First-principles data

According to PET-OMAD-S (machine-learned potential), ScTi6Mo (P-6m2) has a volume of 17.0 Å³/atom. According to PBE, Ti4CN3 (Cmmm) (+0.5% biaxial strain in the (100) plane) has a volume of 9.8 Å³/atom. Experiment gives Bi (R-3m) a volume of 35.38 Å³/atom (diffraction). According to r2SCAN, rhombohedral Bi (R-3m, #166) has a volume of 36.7 Å³/atom. In the lab, unstrained Sr4Fe4O11 (Cmmm) shows a volume of 12.17 Å³/atom (diffraction). According to MACE-MPA-0 (machine-learned potential), Sr4Fe4O11 (Cmmm) (-2% uniaxial strain along [001]) has a volume of 12.7 Å³/atom. According to PBE+U, LiTlMn4O10 (Pm, #6) has a volume of 12.7 Å³/atom. At the PBE level, Ti3S2 (R32, #155) shows a volume of 16.6 Å³/atom. According to PBE, Au3NbS2Te2 (Cmm2) has a volume of 26.7 Å³/atom. Experimentally, Cu (Fm-3m) has a volume of 11.49 Å³/atom (180 K, diffraction). According to PBEsol, Cu has a volume of 11.4 Å³/atom. At the PBE level, InSc3O6 (R3, #146) ((0001) plane strained biaxially by +2%) shows a volume of 12.6 Å³/atom. According to r2SCAN+rVV10, LiMn2O3 (C2/c) (remark: not the ground state) has a volume of 9.6 Å³/atom. In experiments on LuNiSb (F-43m), the volume is 20.04 Å³/atom (diffraction). According to r2SCAN, MgAgAs-type LuNiSb has a volume of 20.2 Å³/atom. At the PBE+U level, K3Gd3AlAs4 (P6_3mc, #186) shows a volume of 28.8 Å³/atom. According to PBEsol, ordered Si2.5Ge0.5C2 (R3m, #160) (at 8 GPa) has a volume of 11.4 Å³/atom. According to PBEsol, TiTaRu2 (Fm-3m, #225) has a volume of 14.8 Å³/atom. At the rev-vdW-DF2 level, GeBiSbTe4 (R3m, #160) shows a volume of 31.7 Å³/atom. According to PBEsol, BaSrZrSnO6 (P4_2/mmc, #131) has a volume of 14.0 Å³/atom. According to PBEsol, double perovskite Cs2AgInBr6 (at 1.5 GPa) has a volume of 31.1 Å³/atom. According to PBE+D3(BJ), SnPtS2Se2 (P3m1) has a volume of 21.9 Å³/atom. At the r2SCAN level, Cu2ZnGeTe4 (I-42m, #121) (at 4 GPa) shows a volume of 25.5 Å³/atom. In the lab, W (Im-3m) shows a volume of 15.85 Å³/atom (298 K, diffraction). According to PBE, W has a volume of 16.1 Å³/atom. According to PET-OMAD-S (machine-learned potential), CdHgS2 (R3m) (-2.4% biaxial strain in the (0001) plane) has a volume of 24.4 Å³/atom. According to PET-MAD-S 1.6 (machine-learned potential), Li2Zn3Te4 (P-43m, #215) ((111) plane strained biaxially by +1.6%) has a volume of 27.2 Å³/atom. At the r2SCAN level, Nb3CN2 (C2/m, #12) (+2.4% axial strain in the [001] direction) shows a volume of 11.0 Å³/atom. At the PET-OMat-S (machine-learned potential) level, L10 NiCu (P4/mmm, #123) shows a volume of 11.2 Å³/atom.